First-principles data

Compound	Symmetry	Case	Theory	Average volume per atom [Å^3/atom]	experiment
C8P2O5	R32, No. 155	-	r2SCAN+rVV10	13.8	-
Y2Rh2Sn	P4/mbm	-	DFT-PBE	21.3	-
Na5Tl2Cl7	Cmmm, No. 65	-	r2SCAN+rVV10	24.4	-
Cs3CoF6	C2/m, No. 12	-	r2SCAN+U	20.8	-
NaCaScF6	C2/c, No. 15	-	DFT (r2SCAN)	12.3	-
ThCl2F2	I4/m	-	r2SCAN+rVV10	22.7	-
CsRhO2	C2/m, No. 12	-	DFT (r2SCAN)	23.4	-
K3Mg4Se4Br3	Amm2, No. 38	-	r2SCANh	29.9	-
CsFeCl4	P21/c	-	r2SCAN+U+rVV10	27.7	CsFeCl4 (Pnma): volume = 32.85 Å³/atom (diffraction)
RbCoGe2O6	P6_3/mcm, No. 193	spin polarisation off	r2SCAN+rVV10	14.0	-
As2O3	Fdd2, No. 43	-	r2SCAN+D4	16.5	As2O3 (P21/c): volume = 15.30 Å³/atom (diffraction)
RbNiCl3	Pm-3m	-	r2SCAN+U+rVV10	22.6	RbNiCl3 (P63/mmc): volume = 24.74 Å³/atom (diffraction)
Lu4BiO4Br	Imma, No. 74	-	DFT (r2SCAN)	18.2	-
In4IBr3	Pmm2, No. 25	-	HSEsol	32.2	-
rock-salt ZrN	Fm-3m	-	DFT (r2SCAN)	12.1	volume = 11.99 Å³/atom (diffraction)
CaY2O4	Fd-3m, No. 227	-	DFT-PBE	16.0	-